Relaxed structures from a DFT study of Co on Si's site in Si2CN4 (Aea2)

They can include metastable forms and reference structures, such as a clean host or a free molecule. Learned potentials proposed many of the starting structures, and made any amorphous part.

A periodic cell (C12CoN48Si23, atomic moments summing to 4.4 μB), relaxed in r2SCAN:
84
Lattice="10.9346 0 0 5.4673 -6.963 -7.2743 5.4673 6.963 -7.2743" pbc="T T T"
C 16.399 0.004 -14.322
C 10.879 -0.086 -14.224
N 13.847 -1.181 -11.874
N 19.314 -1.183 -11.87
C 13.649 0.007 -11.881
C 19.139 0.009 -11.89
N 13.447 1.194 -11.825
N 18.956 1.198 -11.845
Si 7.714 -4.171 -9.743
Si 13.155 -4.143 -9.709
Si 10.422 -2.803 -9.713
Si 15.879 -2.829 -9.728
Si 11.462 2.838 -9.707
Si 16.94 2.79 -9.719
Si 8.715 4.129 -9.682
Si 14.214 4.144 -9.7
C 10.935 0.017 -9.468
C 16.425 -0.029 -9.473
N 16.561 1.167 -9.463
N 10.775 -1.178 -9.438
N 16.285 -1.225 -9.418
N 11.093 1.212 -9.436
N 17.111 -3.825 -9.069
N 11.641 -3.773 -8.963
N 8.908 -3.189 -8.97
N 14.375 -3.183 -8.957
N 7.513 3.133 -8.952
N 12.977 3.197 -8.959
N 15.72 3.74 -8.961
N 10.243 3.796 -8.949
Co 5.922 -4.171 -7.28
Si 11.48 -4.144 -7.287
Si 8.757 -2.83 -7.292
Si 14.16 -2.764 -7.292
Si 7.684 2.786 -7.277
Si 13.144 2.842 -7.285
Si 10.402 4.15 -7.277
Si 15.898 4.079 -7.292
N 13.608 -1.175 -7.142
C 13.593 0.029 -7.1
N 5.457 5.672 -7.05
N 11.08 -5.762 -7.029
N 8.342 -1.218 -7.025
C 8.224 -0.019 -7.043
N 8.109 1.18 -7
N 13.566 1.231 -7.008
N 10.781 5.772 -7.006
N 5.393 -5.851 -6.795
N 7.584 -3.797 -6.508
N 12.996 -3.796 -6.537
N 10.28 -3.156 -6.544
N 15.655 -2.967 -6.483
N 6.159 3.101 -6.531
N 11.626 3.179 -6.539
N 8.881 3.791 -6.541
N 14.37 3.812 -6.549
Si 13.14 -4.14 -4.857
Si 10.405 -2.815 -4.859
Si 11.489 2.822 -4.861
Si 8.742 4.156 -4.868
Si 14.226 4.162 -4.873
Si 7.662 -4.134 -4.84
Si 4.911 -2.761 -4.805
Si 6.016 2.82 -4.843
N 10.763 -1.187 -4.588
C 10.945 0.004 -4.616
N 11.123 1.196 -4.583
C 5.447 0.027 -4.501
N 5.632 1.215 -4.521
N 5.257 -1.159 -4.403
N 6.146 -3.751 -4.106
N 11.621 -3.787 -4.113
N 3.402 -3.177 -4.079
N 8.896 -3.177 -4.097
N 7.533 3.186 -4.11
N 13.027 3.164 -4.145
N 4.808 3.816 -4.12
N 10.261 3.799 -4.133
C 2.734 -0.025 -2.187
C 8.233 0.003 -2.189
N 2.632 1.175 -2.194
N 8.046 1.193 -2.175
N 2.834 -1.224 -2.115
N 8.421 -1.187 -2.141

A periodic cell (C12CoN48Si23, charge +2, atomic moments summing to 0.8 μB), relaxed in r2SCAN with forces of up to 0.14 eV/Å left:
84
Lattice="10.9346 0 0 5.4673 -6.963 -7.2743 5.4673 6.963 -7.2743" pbc="T T T"
C 10.834 -0.021 -14.392
C 16.431 -0.028 -14.293
N 13.477 1.16 -12.016
C 13.655 -0.031 -11.943
C 19.147 0.026 -11.876
N 19.063 1.228 -11.853
N 13.823 -1.218 -11.83
N 19.238 -1.178 -11.841
Si 7.717 -4.156 -9.701
Si 13.125 -4.185 -9.713
Si 10.435 -2.8 -9.704
Si 15.83 -2.797 -9.713
Si 11.471 2.812 -9.691
Si 16.964 2.812 -9.719
Si 14.207 4.123 -9.712
Si 8.755 4.155 -9.692
N 10.793 -1.195 -9.368
N 16.175 -1.192 -9.359
C 10.957 -0.002 -9.43
C 16.436 -0.013 -9.437
N 11.127 1.189 -9.424
N 16.681 1.162 -9.442
N 11.623 -3.806 -8.957
N 17.133 -3.691 -8.958
N 8.914 -3.185 -8.965
N 14.352 -3.216 -8.957
N 7.522 3.202 -8.956
N 15.712 3.718 -8.956
N 12.98 3.191 -8.948
N 10.258 3.783 -8.948
Si 11.479 -4.185 -7.283
Si 8.77 -2.784 -7.309
Si 14.15 -2.778 -7.31
Si 7.676 2.826 -7.281
Si 13.134 2.838 -7.271
Si 10.411 4.129 -7.265
Si 15.858 4.077 -7.29
Co 5.932 -4.161 -7.243
N 5.317 -5.759 -7.058
N 13.765 -1.173 -7.059
C 13.674 0.032 -7.061
N 16.244 5.748 -7.091
N 11.143 -5.799 -6.987
N 8.396 -1.186 -7.001
C 8.191 0.003 -7.045
N 7.986 1.186 -7.034
N 13.581 1.228 -7.014
N 10.787 5.745 -6.988
N 12.992 -3.773 -6.53
N 7.518 -3.746 -6.545
N 10.242 -3.224 -6.534
N 15.708 -3.022 -6.522
N 11.621 3.149 -6.516
N 6.164 3.187 -6.523
N 8.893 3.77 -6.523
N 14.352 3.815 -6.523
Si 13.163 -4.128 -4.853
Si 10.406 -2.84 -4.858
Si 8.734 4.124 -4.851
Si 7.664 -4.17 -4.845
Si 4.965 -2.772 -4.799
Si 5.989 2.843 -4.845
Si 11.474 2.79 -4.84
Si 14.194 4.179 -4.841
N 5.42 -1.176 -4.556
N 10.765 -1.213 -4.625
C 5.475 0.031 -4.607
C 10.936 -0.02 -4.613
N 5.531 1.232 -4.6
N 11.108 1.173 -4.537
N 6.152 -3.805 -4.107
N 11.637 -3.796 -4.113
N 8.892 -3.219 -4.108
N 3.429 -3.124 -4.105
N 7.516 3.149 -4.109
N 12.999 3.16 -4.093
N 4.793 3.843 -4.11
N 10.257 3.779 -4.098
N 8.471 -1.204 -2.156
C 8.239 -0.022 -2.193
N 8.019 1.161 -2.164
N 2.936 -1.177 -2.118
C 2.697 -0.001 -2.13
N 2.448 1.181 -2.064

A periodic cell (C12CoN48Si23, charge +2, atomic moments summing to 2.5 μB), relaxed in r2SCAN with forces of up to 0.14 eV/Å left:
84
Lattice="10.9346 0 0 5.4673 -6.963 -7.2743 5.4673 6.963 -7.2743" pbc="T T T"
C 16.444 -0.024 -14.303
C 10.757 -0.041 -14.247
C 13.662 -0.012 -11.954
N 13.491 1.182 -12
N 13.826 -1.201 -11.866
N 19.273 -1.188 -11.858
C 19.138 0.011 -11.884
N 19.005 1.208 -11.849
Si 13.142 -4.175 -9.719
Si 7.72 -4.149 -9.71
Si 10.443 -2.807 -9.718
Si 15.846 -2.778 -9.715
Si 11.469 2.813 -9.699
Si 16.954 2.824 -9.714
Si 14.201 4.133 -9.703
Si 8.746 4.153 -9.695
C 10.966 -0.005 -9.451
N 10.825 -1.201 -9.393
N 16.195 -1.176 -9.383
C 16.412 0.011 -9.444
N 11.112 1.189 -9.437
N 16.61 1.195 -9.431
N 11.632 -3.805 -8.963
N 17.132 -3.704 -8.981
N 8.921 -3.171 -8.974
N 14.361 -3.203 -8.961
N 7.522 3.194 -8.957
N 12.985 3.167 -8.953
N 10.257 3.784 -8.951
N 15.718 3.762 -8.961
Co 5.953 -4.199 -7.256
Si 11.486 -4.176 -7.289
Si 8.777 -2.777 -7.314
Si 14.175 -2.805 -7.306
Si 7.677 2.823 -7.287
Si 13.127 2.819 -7.276
Si 10.411 4.134 -7.273
Si 15.858 4.079 -7.288
N 11.151 -5.795 -6.997
N 8.386 -1.184 -7.019
N 13.79 -1.199 -7.019
C 8.215 0.011 -7.046
C 13.659 0.002 -7.041
N 8.046 1.199 -7.019
N 13.512 1.193 -7.007
N 5.291 5.724 -7.029
N 10.803 5.748 -6.994
N 5.273 -5.786 -6.905
N 12.998 -3.785 -6.533
N 7.541 -3.743 -6.545
N 10.253 -3.213 -6.54
N 15.717 -3.03 -6.514
N 6.163 3.17 -6.532
N 11.618 3.153 -6.523
N 8.889 3.788 -6.535
N 14.354 3.768 -6.527
Si 10.407 -2.829 -4.862
Si 6.007 2.834 -4.854
Si 8.743 4.135 -4.861
Si 14.205 4.16 -4.854
Si 7.669 -4.149 -4.847
Si 13.152 -4.137 -4.849
Si 4.953 -2.781 -4.803
Si 11.475 2.804 -4.842
N 10.751 -1.197 -4.634
C 5.474 0.024 -4.596
C 10.929 -0.005 -4.617
N 5.579 1.221 -4.596
N 5.365 -1.177 -4.538
N 11.105 1.187 -4.54
N 6.157 -3.793 -4.109
N 11.633 -3.779 -4.112
N 8.896 -3.203 -4.103
N 3.425 -3.149 -4.103
N 7.528 3.168 -4.114
N 13.006 3.157 -4.106
N 4.799 3.821 -4.12
N 10.261 3.795 -4.105
N 8.381 -1.212 -2.151
C 8.212 -0.02 -2.198
N 8.044 1.172 -2.181
N 2.928 -1.179 -2.13
C 2.721 0.005 -2.145
N 2.507 1.193 -2.084

A periodic cell (C12CoN48Si23, charge -3, atomic moments summing to 1.9 μB), relaxed in r2SCAN with forces of up to 0.33 eV/Å left:
84
Lattice="10.9346 0 0 5.4673 -6.963 -7.2743 5.4673 6.963 -7.2743" pbc="T T T"
C 16.428 0.038 -14.351
C 10.727 -0.153 -13.94
N 19.339 -1.219 -11.885
C 19.139 -0.028 -11.9
C 13.648 0.07 -11.853
N 13.914 -1.113 -11.834
N 18.886 1.149 -11.829
N 13.4 1.244 -11.795
Si 7.704 -4.19 -9.733
Si 13.198 -4.095 -9.705
Si 15.97 -2.902 -9.676
Si 10.432 -2.82 -9.729
Si 16.943 2.777 -9.698
Si 11.486 2.873 -9.725
Si 8.717 4.106 -9.677
Si 14.251 4.153 -9.684
N 10.771 -1.162 -9.573
C 10.956 0.029 -9.551
C 16.431 -0.045 -9.467
N 11.134 1.223 -9.476
N 16.505 1.167 -9.452
N 16.35 -1.242 -9.434
N 17.125 -3.944 -9.137
N 11.679 -3.738 -8.956
N 8.942 -3.21 -8.981
N 14.406 -3.154 -8.962
N 7.533 3.089 -8.936
N 12.995 3.215 -8.946
N 10.245 3.78 -8.929
N 15.76 3.773 -8.936
Si 11.529 -4.091 -7.275
Si 8.759 -2.858 -7.293
Si 14.222 -2.713 -7.282
N 13.383 -1.187 -7.325
Si 7.712 2.783 -7.25
Si 13.147 2.834 -7.276
Si 10.407 4.17 -7.27
Co 5.772 -4.357 -7.2
N 8.516 -1.163 -7.184
C 13.445 0.007 -7.183
Si 15.95 4.115 -7.242
N 11.13 -5.733 -7.056
C 8.361 0.02 -7.085
N 13.489 1.206 -6.997
N 10.797 5.805 -7.045
N 8.249 1.219 -6.931
N 5.554 5.591 -6.767
N 14.392 3.769 -6.556
N 5.074 -5.947 -6.502
N 13.049 -3.792 -6.526
N 7.618 -3.744 -6.521
N 10.326 -3.124 -6.536
N 15.658 -2.65 -6.478
N 6.167 3.003 -6.538
N 11.634 3.216 -6.526
N 8.88 3.853 -6.532
Si 13.162 -4.163 -4.852
Si 7.628 -4.068 -4.914
Si 14.258 4.118 -4.886
Si 10.42 -2.817 -4.846
Si 4.903 -2.702 -4.844
Si 6.065 2.788 -4.844
Si 11.5 2.849 -4.836
Si 8.768 4.223 -4.848
N 11.086 1.21 -4.65
N 10.803 -1.184 -4.552
C 10.949 0.014 -4.628
N 5.806 1.171 -4.473
C 5.465 0.02 -4.355
N 5.141 -1.124 -4.154
N 13.063 3.128 -4.171
N 11.636 -3.796 -4.098
N 6.166 -3.64 -4.083
N 3.428 -3.236 -4.057
N 8.916 -3.17 -4.076
N 7.559 3.238 -4.105
N 4.829 3.748 -4.123
N 10.282 3.841 -4.132
N 2.783 1.143 -2.316
C 2.781 -0.056 -2.218
C 8.259 0.025 -2.189
N 8.058 1.213 -2.219
N 2.786 -1.262 -2.078
N 8.447 -1.167 -2.113

A periodic cell (C24CoN96Si47, charge -1, atomic moments summing to 3.6 μB), relaxed in r2SCAN:
168
Lattice="0 -13.9259 0 0 0 -14.5487 10.9346 -6.963 -7.2743" pbc="T T T"
N 10.598 -19.815 -21.468
C 10.759 -7.078 -21.527
N 10.179 -16.832 -21.023
Si 7.668 -18.068 -19.392
Si 10.361 -16.675 -19.361
Si 8.756 -9.774 -19.417
N 8.389 -8.149 -19.161
C 8.206 -6.957 -19.166
N 8.012 -5.771 -19.102
C 10.912 -13.909 -18.997
N 10.688 -15.084 -18.852
N 7.536 -10.74 -18.661
N 10.266 -10.134 -18.659
N 8.857 -17.103 -18.608
Si 7.703 -11.117 -16.992
Si 4.952 -9.817 -16.98
Si 10.419 -9.767 -16.984
Si 5.991 -4.174 -16.97
Si 8.707 -16.754 -16.942
N 8.13 -12.739 -16.767
C 8.204 -13.943 -16.723
N 5.345 -8.194 -16.709
N 10.783 -8.14 -16.718
C 5.479 -6.997 -16.739
N 5.617 -5.8 -16.708
N 8.277 -15.144 -16.618
N 7.502 -17.749 -16.212
N 10.236 -17.099 -16.215
N 6.183 -10.786 -16.24
N 3.441 -10.172 -16.241
N 8.905 -10.135 -16.232
N 4.775 -3.205 -16.221
Si 6.025 -11.122 -14.557
Si 3.278 -9.824 -14.558
Si 8.749 -9.789 -14.553
Si 7.661 -18.085 -14.537
Si 4.931 -16.759 -14.549
Si 10.398 -16.748 -14.545
Co 0.412 -11.196 -14.511
Si 2.22 -4.19 -14.545
N 5.317 -15.135 -14.288
N 10.772 -15.12 -14.277
C 5.485 -13.942 -14.317
N 5.66 -12.75 -14.284
N 2.945 -8.18 -14.313
N 8.366 -8.168 -14.273
C 2.797 -6.988 -14.324
C 8.204 -6.974 -14.293
N 2.668 -5.789 -14.274
N 0.017 -1.322 -14.259
N 8.043 -5.78 -14.25
N 6.146 -17.727 -13.794
N 8.878 -17.107 -13.803
N 2.119 -10.777 -13.786
N 7.542 -10.768 -13.809
N 4.823 -10.143 -13.818
N 10.263 -10.139 -13.802
N 0.692 -3.894 -13.805
N 3.413 -3.176 -13.804
Si 8.732 -16.75 -12.125
Si 2.189 -11.093 -12.134
Si 7.687 -11.108 -12.127
Si 4.942 -9.79 -12.139
Si 10.422 -9.788 -12.123
Si 0.549 -4.158 -12.117
Si 5.993 -4.149 -12.118
Si 3.268 -2.8 -12.13
N 2.907 -15.106 -11.854
N 8.357 -15.122 -11.859
C 2.716 -13.913 -11.857
C 8.21 -13.927 -11.882
N 5.322 -8.164 -11.861
N 10.815 -8.17 -11.857
C 5.467 -6.967 -11.885
N 2.528 -12.725 -11.789
N 8.062 -12.73 -11.846
N 0.2 -5.765 -11.783
N 5.613 -5.771 -11.846
N 7.509 -17.712 -11.377
N 10.247 -17.108 -11.401
N 6.168 -10.75 -11.386
N 0.674 -10.703 -11.383
N 3.435 -10.143 -11.371
N 8.9 -10.132 -11.38
N 2.059 -3.769 -11.374
N 4.781 -3.173 -11.375
Si 7.672 -18.079 -9.699
Si 10.425 -16.819 -9.701
Si 4.94 -16.742 -9.7
Si 0.526 -11.08 -9.716
Si 6.015 -11.105 -9.71
Si 3.281 -9.778 -9.704
Si 8.763 -9.789 -9.696
Si 2.21 -4.137 -9.704
C 0.004 -13.907 -9.478
C 5.475 -13.922 -9.468
C 2.751 -6.957 -9.463
C 8.22 -6.978 -9.461
N 7.974 -5.8 -9.489
N 10.794 -15.184 -9.421
N 5.294 -15.113 -9.447
N 0.158 -12.712 -9.447
N 5.654 -12.731 -9.429
N 8.457 -8.159 -9.383
N 2.937 -8.147 -9.416
N 2.571 -5.765 -9.445
N 2.043 -10.727 -8.961
N 7.524 -10.739 -8.959
N 10.26 -10.211 -8.956
N 4.796 -10.145 -8.958
N 0.697 -3.773 -8.952
N 6.16 -17.7 -8.946
N 8.902 -17.147 -8.947
N 3.427 -3.175 -8.948
Si 8.704 -16.694 -7.283
Si 2.204 -11.096 -7.289
Si 7.685 -11.102 -7.283
Si 4.95 -9.777 -7.287
Si 10.44 -9.848 -7.28
Si 0.541 -4.144 -7.28
Si 6.004 -4.135 -7.269
Si 3.271 -2.815 -7.274
N 8.066 -15.115 -7.224
C 2.736 -13.921 -7.054
C 8.081 -13.915 -7.132
N 2.888 -15.117 -7.013
N 2.583 -12.725 -7.037
N 8.075 -12.714 -6.993
N 5.328 -8.153 -7.018
C 0.002 -6.964 -7.041
C 5.472 -6.957 -7.048
N 0.167 -5.769 -7.02
N 5.614 -5.761 -7.017
N 7.512 -17.709 -6.516
N 0.691 -10.747 -6.535
N 6.167 -10.743 -6.538
N 3.435 -10.138 -6.546
N 8.905 -10.143 -6.538
N 2.055 -3.789 -6.529
N 4.781 -3.17 -6.519
Si 0.547 -11.107 -4.854
Si 6.026 -11.109 -4.864
Si 3.29 -9.796 -4.866
Si 2.209 -4.158 -4.855
Si 4.935 -16.749 -4.84
N 5.314 -15.124 -4.568
C 0.026 -13.935 -4.621
C 5.486 -13.931 -4.616
N 0.174 -12.741 -4.607
N 5.66 -12.739 -4.604
N 2.919 -8.169 -4.593
C 2.758 -6.975 -4.627
N 2.601 -5.78 -4.603
N 6.143 -17.725 -4.093
N 2.086 -10.777 -4.146
N 4.804 -10.153 -4.114
N 0.692 -3.817 -4.106
N 3.417 -3.185 -4.099
Si 2.223 -11.145 -2.454
Si 0.543 -4.207 -2.433
Si 3.256 -2.848 -2.417
C 2.771 -13.962 -2.208
N 2.688 -12.764 -2.242
C 0.02 -7.03 -2.197
N 0.18 -5.832 -2.193
N 2.871 -15.163 -2.123
N 0.698 -10.855 -1.803
N 2.054 -3.84 -1.678

A periodic cell (C24CoN96Si47, charge +1), relaxed in r2SCAN:
168
Lattice="0 -13.9259 0 0 0 -14.5487 10.9346 -6.963 -7.2743" pbc="T T T"
N 10.789 -8.173 -21.608
C 10.841 -6.978 -21.576
N 10.793 -19.687 -21.429
N 10.257 -16.957 -21.086
Si 7.681 -18.058 -19.401
Si 10.424 -16.707 -19.366
Si 8.732 -9.77 -19.396
N 8.361 -8.144 -19.156
C 8.208 -6.948 -19.169
N 10.806 -15.097 -19.088
N 8.062 -5.753 -19.129
N 8.901 -17.086 -18.656
N 7.518 -10.741 -18.655
N 10.253 -10.117 -18.656
Si 8.738 -16.734 -16.971
Si 7.676 -11.104 -16.978
Si 4.957 -9.767 -16.989
Si 10.408 -9.773 -16.972
Si 6.009 -4.137 -16.981
N 8.36 -15.114 -16.707
C 8.204 -13.92 -16.738
N 8.048 -12.725 -16.71
N 10.782 -8.151 -16.706
N 5.319 -8.149 -16.704
C 5.476 -6.953 -16.741
N 5.629 -5.759 -16.712
N 7.523 -17.709 -16.231
N 10.255 -17.093 -16.227
N 6.158 -10.745 -16.232
N 3.439 -10.134 -16.241
N 8.891 -10.132 -16.231
N 4.788 -3.173 -16.23
Si 7.679 -18.069 -14.554
Si 4.945 -16.745 -14.554
Si 5.999 -11.114 -14.56
Si 3.273 -9.757 -14.582
Si 8.732 -9.775 -14.554
Si 2.213 -4.138 -14.557
Si 10.41 -16.738 -14.547
Co 0.473 -11.154 -14.521
N 5.307 -15.12 -14.283
N 10.788 -15.118 -14.277
C 5.465 -13.926 -14.315
N 5.618 -12.731 -14.286
N 2.854 -8.16 -14.291
N 8.36 -8.154 -14.28
C 2.709 -6.962 -14.318
C 8.207 -6.959 -14.314
N 2.56 -5.769 -14.287
N 8.053 -5.764 -14.285
N 6.162 -17.711 -13.807
N 8.893 -17.096 -13.802
N 2.073 -10.769 -13.821
N 7.507 -10.742 -13.806
N 4.763 -10.149 -13.808
N 10.248 -10.137 -13.806
N 0.697 -3.779 -13.8
N 3.428 -3.182 -13.803
Si 8.731 -16.74 -12.129
Si 2.201 -11.117 -12.113
Si 7.666 -11.107 -12.131
Si 4.931 -9.784 -12.127
Si 10.403 -9.778 -12.133
Si 0.538 -4.12 -12.117
Si 6.004 -4.149 -12.132
Si 3.279 -2.826 -12.126
N 2.895 -15.126 -11.866
C 2.735 -13.935 -11.907
C 8.201 -13.924 -11.888
N 2.567 -12.741 -11.897
N 8.044 -12.73 -11.864
N 5.301 -8.16 -11.879
C 5.464 -6.966 -11.903
C 10.932 -6.961 -11.876
C 0.01 -6.937 -11.865
N 5.625 -5.772 -11.869
N 0.15 -5.743 -11.856
N 8.36 -15.119 -11.847
N 10.774 -8.155 -11.85
N 7.52 -17.718 -11.383
N 10.253 -17.095 -11.374
N 0.689 -10.745 -11.379
N 6.149 -10.749 -11.381
N 3.417 -10.146 -11.377
N 8.887 -10.138 -11.384
N 2.054 -3.781 -11.378
N 4.79 -3.179 -11.378
Si 7.668 -18.08 -9.711
Si 4.944 -16.744 -9.702
Si 10.385 -16.719 -9.705
Si 0.533 -11.105 -9.693
Si 5.993 -11.107 -9.705
Si 3.261 -9.777 -9.698
Si 8.73 -9.78 -9.712
Si 2.209 -4.14 -9.699
C 0.001 -13.92 -9.464
C 5.475 -13.926 -9.463
C 2.734 -6.96 -9.467
C 8.217 -6.963 -9.461
N 5.324 -15.122 -9.434
N 10.764 -15.11 -9.41
N 0.157 -12.725 -9.441
N 5.629 -12.731 -9.43
N 2.887 -8.155 -9.438
N 8.38 -8.157 -9.418
N 2.579 -5.765 -9.439
N 8.064 -5.768 -9.435
N 6.162 -17.717 -8.954
N 8.886 -17.104 -8.957
N 7.511 -10.74 -8.958
N 10.249 -10.152 -8.961
N 4.777 -10.136 -8.955
N 0.691 -3.783 -8.957
N 3.428 -3.173 -8.954
N 2.048 -10.749 -8.95
Si 8.7 -16.713 -7.301
Si 2.203 -11.11 -7.272
Si 7.658 -11.084 -7.284
Si 4.931 -9.776 -7.278
Si 10.396 -9.837 -7.29
Si 0.534 -4.143 -7.28
Si 6.004 -4.149 -7.278
Si 3.273 -2.814 -7.278
N 2.9 -15.118 -7.005
N 8.32 -15.1 -7.029
C 2.741 -13.924 -7.035
C 8.189 -13.9 -7.047
N 2.582 -12.729 -7.003
N 8.051 -12.707 -7.008
N 5.31 -8.155 -7.007
C 0.008 -6.96 -7.036
C 5.473 -6.962 -7.034
N 0.162 -5.765 -7.007
N 5.64 -5.769 -6.998
N 7.53 -17.707 -6.532
N 0.688 -10.752 -6.521
N 6.152 -10.742 -6.529
N 3.417 -10.133 -6.526
N 8.891 -10.131 -6.53
N 2.052 -3.785 -6.534
N 4.792 -3.174 -6.532
Si 4.944 -16.739 -4.856
Si 6 -11.104 -4.854
Si 3.266 -9.771 -4.851
Si 2.208 -4.142 -4.861
Si 0.532 -11.112 -4.847
N 5.312 -15.115 -4.584
C 5.468 -13.92 -4.615
N 0.156 -12.729 -4.558
N 5.625 -12.725 -4.585
N 2.875 -8.157 -4.569
C 2.726 -6.961 -4.606
N 2.573 -5.766 -4.578
N 6.167 -17.703 -4.108
N 2.052 -10.757 -4.091
N 4.785 -10.129 -4.111
N 0.692 -3.782 -4.111
N 3.428 -3.177 -4.108
Si 2.238 -11.121 -2.422
Si 0.545 -4.141 -2.442
Si 3.277 -2.824 -2.434
N 2.891 -15.125 -2.161
C 2.728 -13.934 -2.172
C 0.005 -6.954 -2.177
N 0.173 -5.763 -2.152
N 2.553 -12.741 -2.112
N 0.716 -10.698 -1.688
N 2.053 -3.783 -1.682

A periodic cell (C24CoN96Si47, charge -2, atomic moments summing to 2.8 μB), relaxed in r2SCAN:
168
Lattice="0 -13.9259 0 0 0 -14.5487 10.9346 -6.963 -7.2743" pbc="T T T"
N 10.493 -19.868 -21.354
C 10.724 -7.11 -21.433
N 10.156 -16.757 -21.023
Si 7.668 -18.071 -19.395
Si 10.354 -16.661 -19.38
Si 8.77 -9.774 -19.427
N 8.401 -8.151 -19.164
C 8.197 -6.962 -19.167
N 7.966 -5.783 -19.091
C 10.904 -13.913 -18.947
N 10.652 -15.08 -18.789
N 7.548 -10.739 -18.665
N 10.273 -10.145 -18.661
N 8.858 -17.121 -18.604
Si 7.708 -11.116 -16.994
Si 4.952 -9.821 -16.979
Si 10.425 -9.764 -16.992
Si 5.99 -4.173 -16.971
Si 8.707 -16.759 -16.947
N 8.13 -12.74 -16.766
C 8.203 -13.945 -16.724
N 5.359 -8.196 -16.72
N 10.786 -8.135 -16.729
C 5.48 -6.997 -16.745
N 5.607 -5.798 -16.712
N 8.271 -15.146 -16.619
N 7.5 -17.75 -16.209
N 10.235 -17.098 -16.213
N 6.191 -10.785 -16.24
N 3.447 -10.186 -16.247
N 8.915 -10.136 -16.232
N 4.776 -3.204 -16.22
Si 6.035 -11.119 -14.555
Si 3.271 -9.873 -14.552
Si 8.757 -9.787 -14.554
Si 7.656 -18.082 -14.535
Si 4.923 -16.758 -14.548
Si 10.395 -16.748 -14.544
Co 0.367 -11.237 -14.504
Si 2.226 -4.219 -14.543
N 5.31 -15.134 -14.288
N 10.754 -15.113 -14.278
C 5.49 -13.942 -14.316
C 10.928 -13.921 -14.319
N 5.683 -12.752 -14.285
N 2.949 -8.208 -14.331
N 8.37 -8.166 -14.28
C 2.814 -7.016 -14.335
C 8.202 -6.972 -14.294
N 2.707 -5.81 -14.279
N 8.035 -5.779 -14.245
N 0.08 -1.353 -14.173
N 6.142 -17.724 -13.792
N 8.873 -17.104 -13.805
N 2.164 -10.844 -13.787
N 7.558 -10.772 -13.807
N 4.847 -10.127 -13.825
N 10.271 -10.132 -13.799
N 0.691 -3.942 -13.811
N 3.409 -3.184 -13.802
Si 2.186 -11.094 -12.151
Si 8.73 -16.747 -12.124
Si 7.696 -11.101 -12.122
Si 4.943 -9.791 -12.145
Si 10.431 -9.782 -12.117
Si 0.555 -4.174 -12.119
Si 5.991 -4.146 -12.114
Si 3.264 -2.789 -12.133
N 2.923 -15.095 -11.854
N 8.333 -15.118 -11.88
C 8.205 -13.921 -11.887
N 5.325 -8.161 -11.86
N 10.825 -8.164 -11.855
C 5.466 -6.965 -11.883
C 2.705 -13.904 -11.823
N 8.072 -12.723 -11.838
N 5.608 -5.768 -11.843
N 2.5 -12.724 -11.71
N 0.221 -5.773 -11.738
N 7.507 -17.712 -11.375
N 10.243 -17.089 -11.409
N 0.677 -10.678 -11.387
N 6.177 -10.743 -11.386
N 3.444 -10.149 -11.37
N 8.909 -10.124 -11.376
N 2.06 -3.764 -11.374
N 4.779 -3.167 -11.375
Si 7.673 -18.072 -9.694
Si 10.434 -16.834 -9.693
Si 4.939 -16.732 -9.702
Si 0.529 -11.069 -9.729
Si 6.022 -11.095 -9.71
Si 3.283 -9.777 -9.713
Si 8.777 -9.785 -9.687
Si 2.215 -4.131 -9.706
N 5.282 -15.1 -9.455
C 0.006 -13.899 -9.489
C 5.473 -13.911 -9.473
N 0.157 -12.705 -9.453
C 8.215 -6.974 -9.457
C 2.762 -6.949 -9.463
N 7.957 -5.8 -9.485
N 10.761 -15.176 -9.437
N 5.66 -12.721 -9.431
N 8.453 -8.156 -9.387
N 2.942 -8.14 -9.429
N 2.585 -5.756 -9.434
N 2.044 -10.716 -8.958
N 7.532 -10.736 -8.96
N 4.801 -10.134 -8.961
N 0.705 -3.764 -8.951
N 6.154 -17.693 -8.947
N 8.894 -17.14 -8.95
N 10.272 -10.198 -8.949
N 3.429 -3.168 -8.946
Si 8.702 -16.681 -7.281
N 7.986 -15.118 -7.273
Si 2.204 -11.083 -7.287
Si 7.699 -11.106 -7.284
Si 4.96 -9.773 -7.29
Si 10.469 -9.831 -7.265
Si 0.546 -4.138 -7.281
Si 6.003 -4.124 -7.268
Si 3.27 -2.806 -7.272
C 8.039 -13.922 -7.156
C 2.73 -13.912 -7.056
C 5.466 -6.948 -7.054
N 2.879 -15.109 -7.01
N 2.582 -12.717 -7.045
N 8.067 -12.722 -6.993
N 5.334 -8.147 -7.023
N 0.166 -5.764 -7.027
N 5.59 -5.75 -7.027
N 3.444 -10.127 -6.552
N 7.506 -17.709 -6.516
N 0.693 -10.735 -6.531
N 6.179 -10.735 -6.54
N 8.919 -10.153 -6.543
N 2.058 -3.785 -6.527
N 4.779 -3.158 -6.517
Si 6.037 -11.103 -4.867
Si 3.297 -9.8 -4.868
Si 2.214 -4.155 -4.852
Si 4.935 -16.743 -4.835
Si 0.549 -11.091 -4.843
N 5.3 -15.115 -4.559
C 0.029 -13.927 -4.631
C 5.487 -13.925 -4.616
N 0.167 -12.733 -4.638
N 5.674 -12.735 -4.616
N 2.935 -8.166 -4.597
C 2.766 -6.974 -4.631
N 2.602 -5.779 -4.61
N 2.099 -10.781 -4.161
N 6.141 -17.72 -4.093
N 4.815 -10.149 -4.119
N 0.698 -3.815 -4.103
N 3.418 -3.183 -4.096
Si 2.205 -11.144 -2.457
Si 0.544 -4.206 -2.425
Si 3.253 -2.846 -2.41
N 2.711 -12.767 -2.284
C 2.778 -13.963 -2.224
C 0.002 -7.026 -2.201
N 0.17 -5.827 -2.194
N 2.862 -15.167 -2.117
N 0.689 -10.875 -1.85
N 2.062 -3.856 -1.677
